According to DFT-PBE, NbWMo2 (space group Cmm2) (uniaxial strain ε = -3% along [100]) has a volume per atom of 16 A^3/atom.
According to GW (G0W0 from PBE), ferroelectric orthorhombic HfO2 has a calculated band gap of 6.0 eV. Measurements on HfO2 (phase not stated) find a band gap of 5.8 eV (approximate).
According to DFT-PBEsol, Sn2CGe (space group P-4m2) has a calculated band gap of 0.0 eV.
According to optB88-vdW, Hg2PF (space group R3m) has a DOS within ~0.2 eV of E_F of 0.218 states/eV per atom.
At the DFT-PBEsol level, Na2Cd3Te4 (space group P-43m) shows a calculated smallest direct gap of 0.902 eV.
At the DFT-PBEsol level, LiBiO3 (space group R-3) shows a volume per atom of 12 A^3/atom.
At the PBE+D3(BJ) level, InS (space group P-6m2) shows a volume per atom of 26 A^3/atom. As measured, InS (Pnnm) has a volume of 23.29 Å³/atom (diffraction).
At the DFT-PBE level, NbSiC2 (space group P6_3mc) shows a formation energy per atom of 0.1 eV per atom.
According to PET-OMat-S (machine-learned potential), YScSi (space group I4/mmm) has a lowest zone-center optical phonon frequency (negative if imaginary) of 112.4 cm^-1.
At the SevenNet-l3i5 (machine-learned potential) level, NiP3 (space group Im-3) shows a formation energy per atom of -0.3 eV per atom. Experiment gives NiP3 (Im-3) a formation enthalpy of -37.7 kcal/mol (298 K).
At the DFT-PBE level, MgCr2Se4 (space group Fd-3m) (at 5 GPa) shows a ν (Hill average) of 0.386, a longitudinal wave speed c_L in a polycrystal of 4.802 km/s, a polycrystalline transverse sound velocity of 2.068 km/s and a Debye temperature from elastic wave velocities of 252.8 K.
At the DFT-PBE level, AuAlTe2 (space group R-3m) shows a volume per atom of 25 A^3/atom.
According to DFT-PBE, Ga4AlNSb4 (space group Cm) has a mass density of 5.258 g/cc, an average distance from each atom to its closest neighbor of 2.414 Å, a unit-cell parameter a of 13.72 Å, a unit cell dimension b of 4.201 Å, a unit-cell parameter c of 10.22 Å and a β (conventional cell) of 120.1 degrees.
At the DFT-PBE level, PdPtZn2 (space group P4/mmm) shows a volume per atom of 14 A^3/atom.
According to PET-MAD-S 1.6 (machine-learned potential), TiWCP (space group R3m) (+1.2% biaxial strain parallel to (10-10)) has an E_strain of 4.406 meV/atom and an average in-plane stress (tensile positive) of 4.451 GPa.
At the DFT-HSE06 level, an ultrathin sheet of Al2SeS shows a calculated band gap of 2.8 eV.